First-principles data

DFT-r2SCAN gives a FeNi(100) slab (space group C2) (4.0 Å thick film) a work function of 4.98 eV. DFT-PBE gives a thin film exposing the (110) face of NiPtCoMn (thickness t ≈ 8 Å (ordered-cell indices)) a work function of 4.89 eV. optB88-vdW gives a bcc indium metal(110) slab (8.1 Å thick film) a work function of 4.10 eV. As measured, In (I4/mmm) has a work function of 4.12 eV. PBE+D3(BJ) gives a sheet of MoSSe (space group P63mc) (5 layers) (remark: doubtful) a work function of 3.59 eV. DFT-PBEsol predicts that a copper(111) slab (4.1 Å thick film) has a work function of 4.85 eV. In experiments on it, the work function is 4.94 eV (single crystal, (111) face, clean surface). DFT-PBE predicts that a C40 tantalum disilicide(0001) slab (space group P6422) (8.8 Å thick film) has a work function of 4.22 eV. When TaSi2 (P6222) is measured, the work function is 4.71 eV (298 K). PBE+rVV10L predicts that the (010) surface of C54 TiGe2 (space group Fddd) (13.0 Å film) has a work function of 4.58 eV. DFT (LDA) predicts that the (001) surface of PtGe2 (space group Pnnm) (5.8 Å film) has a work function of 4.93 eV. DFT-PBE gives the (100) surface of RuCuAl4 (space group I422) (5.9 Å film) a work function of 4.34 eV. WC predicts that a W2VSi6(001) slab (space group Fmmm) (13.6 Å thick film) has a work function of 4.28 eV. DFT-PBE gives an ordered NbAs0.5P0.5(010) slab (space group Imm2) (6.9 Å thick film) a work function of 4.60 eV. optB88-vdW gives an ultrathin sheet of hafnium(IV) telluride (space group P-3m1) (4 layers thick) a work function of 4.98 eV.